{"formula": "Cs₂NaAlBr₆", "sg": "P-3m1", "xc": "r2SCAN+rVV10", "V/N [Å3/atom]": 32.6}
{"formula": "TiVRhGa", "sg": "F-43m", "xc": "DFT (r2SCAN)", "V/N [Å3/atom]": 14.4}
{"formula": "CuMnIrO₆", "sg": "P-1", "xc": "r2SCAN+U", "V/N [Å3/atom]": 10.4}
{"formula": "Ba₃SnI₈", "sg": "C222", "xc": "r2SCAN+rVV10", "V/N [Å3/atom]": 52.4}
{"formula": "C₁₈H₁₇Cl₂NO₅", "sg": "P1", "xc": "r2SCAN+rVV10", "V/N [Å3/atom]": 10.1, "experiment": "volume 10.88 Å³/atom (296 K, diffraction)"}
{"formula": "Fr₂RbPuCl₆", "sg": "Fm-3m", "xc": "r2SCAN+U", "V/N [Å3/atom]": 39.3}
{"formula": "Ba₃NpO₆", "sg": "C2/m", "xc": "DFT (r2SCAN)", "V/N [Å3/atom]": 18.4}
{"formula": "calcium dichloride", "sg": "Pbcn", "xc": "r2SCAN+rVV10", "V/N [Å3/atom]": 27.2, "experiment": "CaCl2 (Pnnm): volume 28.09 Å³/atom (diffraction)"}
{"formula": "Li3TmBi2Se6", "sg": "C2/m", "xc": "DFT (r2SCAN)", "V/N [Å3/atom]": 23.8}
{"formula": "FePt14Ga", "sg": "Amm2", "xc": "DFT (r2SCAN)", "V/N [Å3/atom]": 15.2}
{"formula": "CrTi₃Sn₂(PO₄)₆", "sg": "R3", "xc": "r2SCAN+U", "V/N [Å3/atom]": 13.1}
{"formula": "IrSi", "sg": "P21/c", "xc": "DFT (r2SCAN)", "V/N [Å3/atom]": 13.8, "experiment": "IrSi (Pnma): volume 13.99 Å³/atom (diffraction)"}